DFT results

| compound | space group | system | functional | calculated band gap E_g [eV] | measured |
|---|---|---|---|---|---|
| Mg2Se3Sr | P-3m1, #164 | - | r2SCAN+rVV10 | 2.65 | - |
| CsTe2Y | R-3m, #166 | - | HSE06 | 1.95 | - |
| BiPb2RbSe4 | R-3m, #166 | - | HSE06 with spin-orbit coupling | 0.52 | - |
| Sc6Cu16Al7 | Fm-3m | - | r²SCAN | 0.00 | - |
| LiPTc | P4/nmm, #129 | - | r²SCAN | 0.00 | - |
| B2Cu2I2O3 | C2, #5 | - | HSE06 | 3.16 | - |
| Mg4Zn4P12ON24 | R3m | - | r2SCAN+rVV10 | 3.19 | - |
| Y7SbI24 | R3 | - | HSE06 | 3.42 | - |
| Cu16Ge7HfS32Zn8 | P-4, #81 | - | r2SCANh | 1.86 | - |
| Al2BeGeN4 | I-4, #82 | - | G0W0 with spin-orbit coupling | 5.16 | - |
| NaLa2Y11N13 | P4/mmm | - | r²SCAN | 0.00 | - |
| HfSiAs | Pnma | - | r²SCAN | 0.00 | - |
| Lu14Te18Zr | P1, #1 | - | HSE06 | 0.00 | - |
| O48PoTe12W3 | P-1, #2 | - | r2SCANh | 2.70 | - |
| Mo3N2 | R-3m, #166 | - | r²SCAN | 0.00 | - |
| BaO6PbZr2 | R3, #146 | - | DD-r2SCANH with spin-orbit coupling | 5.22 | - |
| As2F6Hg6S2Si | P3m1, #156 | - | G0W0 with spin-orbit coupling | 3.09 | - |
| Bi12MnGa11O48 | Cmmm | - | HSE06 | 0.00 | - |
| Cd30S8Se24Sn | P-43m, #215 | - | HSE06 | 1.36 | - |
| B20 rhodium silicide | P213, #198 | - | HSE06 | 0.00 | - |
| BaHgTe2 | I4/mcm | - | HSE06 | 1.74 | - |
| silver telluride | Cc, #9 | NSP calculation | r2SCAN+rVV10 | 0.41 | Ag2Te (P21/c): band gap = 0.05 eV |
| BaBiK12S25Y13 | P1, #1 | - | HSE06 | 2.08 | - |
| indium(I) tetrafluoroborate | Pnma, #62 | - | DD-RSH-CAM with spin-orbit coupling | 7.00 | - |
| BiLi2O6Sb | Pnn2, #34 | - | HSE06 | 2.91 | - |
| ThCo2C2 | I4/mmm | - | r²SCAN | 0.00 | - |
| Cd3I5 | C2/m, #12 | - | DD-RSH-CAM with spin-orbit coupling | 3.36 | - |
| beta-thallium indium disulfide | - | - | HSE06 | 2.15 | band gap = 2.23 eV (monoclinic layered, 300 K, optical measurements) |
| Ca9CdO10 | Cmmm | - | HSE06 | 3.80 | - |
| weberite-type Na2O7Te2 | - | - | HSE06 | 2.69 | - |
| Na2TiMoO6 | P-31c | - | r²SCAN | 3.03 | - |
| Mg4Mo6O15 | Fmm2 | - | HSE06 | 2.63 | - |